We ran DFT (r2SCAN) on orthorhombic W3Re (space group Cmmm, #65) and found that its volume is 15.6 Å³/atom.
When Li2Ag15GaBr18 (space group P31m) (no spin) is calculated with r²SCAN+D4, the volume is 27.0 Å³/atom.
When monoclinic KTi3Mo10S26 (space group Pm, #6) is calculated with DFT (r2SCAN), the volume is 24.4 Å³/atom.
When Bi13Te12Se4Cl8 (space group R-3m) is calculated with rev-vdW-DF2, the volume is 32.5 Å³/atom.
We ran DFT (r2SCAN) on monoclinic CaAl2SiO6 (space group C2, #5) and found that its volume is 10.5 Å³/atom.
When tetragonal BaTi4N4 (space group P-42m, #111) is calculated with DFT (r2SCAN), the volume is 15.3 Å³/atom.
We ran DFT (r2SCAN) on trigonal Bi2MgO6 (space group P-31m, #162) and found that its volume is 12.9 Å³/atom.
When tetragonal Si35C37 (space group P-4m2, #115) is calculated with hybrid DFT (HSE06), the volume is 10.1 Å³/atom.
We ran r²SCAN+rVV10 on Mn2AlN3 (space group P3m1) and found that its volume is 10.6 Å³/atom.
When tetragonal TiV2Tc3 (space group P4/mmm, #123) is calculated with DFT (r2SCAN), the volume is 14.0 Å³/atom.
When hexagonal Zr (space group P6_3/mmc, #194) is calculated with DFT (PBEsol), the volume is 22.4 Å³/atom. When Zr (Im-3m) is measured, the volume is 23.72 Å³/atom (diffraction).
When monoclinic AgCuMgSiTe3Se (space group Pc, #7) is calculated with r²SCAN+rVV10, the volume is 27.4 Å³/atom.
When monoclinic TaNi5PtTe2 (space group C2/m, #12) is calculated with DFT (r2SCAN), the volume is 15.7 Å³/atom.
When tetragonal CaCdBe(SO4)F4 (space group I-4m2, #119) is calculated with HSEsol, the volume is 11.9 Å³/atom.
We ran r²SCAN+rVV10 on Be3Ge2SiAs6 (space group I-42d) and found that its volume is 19.3 Å³/atom.
When monoclinic Nb6O (space group C2/m, #12) is calculated with DFT (r2SCAN), the volume is 16.4 Å³/atom.